DFT-PBE gives SrCaTi2O6 (Cmcm) (remark: doubtful) a conduction-band effective mass of 0.69 m_e. DFT-PBEsol predicts that ScHf2TaO8 (I-4, No. 82) has a ΔE_f of -3.43 eV/atom. DFT-r2SCAN gives Ta3V3B8 (Cm, No. 8) a volume of 9.5 Å³ per atom. DFT-PBEsol predicts that Cu6AlGe (Pmm2, No. 25) (biaxial ε_∥ = +1%, (100) plane) has a longest Cu bond length in the first coordination shell of 2.651 Å and a strain component in the direction normal to (100) of -0.766 %. DFT-PBEsol predicts that TaVS5 (I4mm, No. 107) has a ΔE_f of -0.42 eV/atom. In experiments on LaRhSi3 (I4mm), a = 4.269, c = 9.836 Å (BaNiSn3-type tetragonal, 300 K, powder X-ray diffraction). DFT-PBEsol predicts that LaRhSi3 (I4mm, No. 107) has a mass density of 6.149 g/cm^3, a mean NN distance of 2.520 Å, a lattice parameter a of 4.240 Å, a c lattice constant of 9.796 Å and a first-shell ⟨d⟩ at the Si site of 2.463 Å. DFT-PBEsol predicts that Rb2ZnSeSO6 (R-3m, No. 166) has a conduction-band effective mass of 0.58 m_e. SCAN predicts that chromium monoxide (P4_2/mmc, No. 131) (biaxial ε_∥ = +1.6%, (001) plane) has a calculated band-gap energy of 1.62 eV. When unstrained ZrO2 (P42/nmc) is measured, the volume is 11.16 Å³/atom (diffraction). MACE-MPA-0 (machine-learned potential) gives zirconium dioxide (P4_2/nmc, No. 137) (uniaxial strain ∥ [110]: +2%) a volume of 11.9 Å³ per atom. DFT-PBEsol predicts that Ti2SiPb (P-6m2, No. 187) (biaxial ε_∥ = -1%, (0001) plane) has an electronic density of states near the Fermi level (within about 0.2 eV) of 0.728 states/eV per atom, an elastic strain energy of 1.721 meV atom⁻¹ and an avg. in-plane stress (+ = tension) of -1.089 GPa. SevenNet-l3i5 (machine-learned potential) gives W3MoO12 (P4, No. 75) (uniaxial strain ∥ [001]: -1%) an elastic strain energy of 0.850 meV atom⁻¹ and a uniaxial normal stress (compression negative) of -1.999 GPa. DFT-PBE predicts that Nb4CN2 (I4/mmm) (-1.5% biaxial strain in the (001) plane) has a volume of 11.9 Å³ per atom. PBE+D3(BJ) predicts that W4S3Se5 (P3m1, No. 156) ((0001) plane strained biaxially by +2%, remaining dimensions unchanged) has a conduction-band effective mass of 0.47 m_e. rev-vdW-DF2 gives NbWCN (Pmm2, No. 25) (biaxial ε_∥ = -1.5%, (010) plane) a volume of 10.5 Å³ per atom. DFT (LDA) predicts that HfZrMo2Si2 (Pmc2_1, No. 26) (biaxial ε_∥ = -0.8%, (001) plane) has a calculated band-gap energy of 0.00 eV. SevenNet-l3i5 (machine-learned potential) gives ZrGe2S2O4 (P1, No. 1) a volume of 18.4 Å³ per atom.